Within PBE, hexagonal delafossite ScCuO₂ (biaxial ε_∥ = +1.6%, (0001) plane) (remark: without LO-TO splitting) is found to have an ω_max(Γ) of 708 cm⁻¹.
Within HSE06@PBE, ordered CdS₀.₅Se₀.₅ (space group I2₁2₁2₁) (biaxial ε_∥ = +2%, (001) plane) is found to have a computed lowest direct bandgap of 1.457 eV.
SrAg₂Zn₂ (space group I4/mmm) was studied in revPBE (remark: doubtful: it relaxed to a cell whose proportions differ from the given one's by over 8%), where its computed E_g equals 0.00 eV.
SnHgSe₂ (space group P4̄m2) was studied in PET-OMAD-S (machine-learned potential), where its formation energy per atom equals -0.15 eV atom⁻¹.
Ba3FeN3 (space group P63/m) was studied in r2SCAN+rVV10, where its net magnetization equals 0.00 μB per atom.
Within PBE, LaCoGa4 (space group Pmma) is found to have an a-axis length of 7.622 Å, a lattice parameter b of 4.095 Å and a unit-cell parameter c of 7.038 Å.
Within RPBE, IrRh (space group Pmm2) is found to have a cell volume per atom of 14.5 Å3/atom.
Within PBE, NaLaZr₂O₆ (space group I4̄2m) is found to have a formation energy per atom of -3.16 eV atom⁻¹.
Within HSE06@PBE, B4N3P (space group Cm) (-1.5% biaxial strain in the (001) plane) is found to have a computed E_g of 1.81 eV.
When Cd0.5Zn0.5S0.5Se0.5 (wurtzite, P63mc) is measured, the band gap is 2.43 eV (film, 300 K, optical transmission). Within HSE06@PBE, ordered Cd₀.₅Zn₀.₅S₀.₅Se₀.₅ (space group P3m1) (-1.6% uniaxial deformation along [0001]) is found to have a computed E_g of 1.63 eV.
Within PET-MAD-S 1.6 (machine-learned potential), Cd₂ZnS₂Se (space group Imm2) is found to have a cell volume per atom of 24.3 Å3/atom.
W2Ni3Si (space group P63/mmc) (-0.5% uniaxial strain along [0001]) was studied in r2SCAN+rVV10, where its cell volume per atom equals 11.9 Å3/atom.
BaGaGeH (space group P3m1) was studied in PBE, where its cell volume per atom equals 21.9 Å3/atom.
Within PBE, ordered Sc₀.₅Al₀.₅N (space group P4/mmm) (biaxial ε_∥ = -1.5%, (100) plane) (remark: doubtful) is found to have an ε(0) of 64.5.
CaPbSn₂O₆ (space group Pmm2) (under an applied pressure of 2.5 GPa) was studied in LDA (remark: doubtful), where its hole effective mass (harmonic mean over directions) equals 1.780 m₀.
When CdS (F-43m) is measured, the volume is 24.81 Å³/atom (diffraction). cadmium sulfide (CdS) (space group P6₃mc) was studied in PBE, where its cell volume per atom equals 26.2 Å3/atom.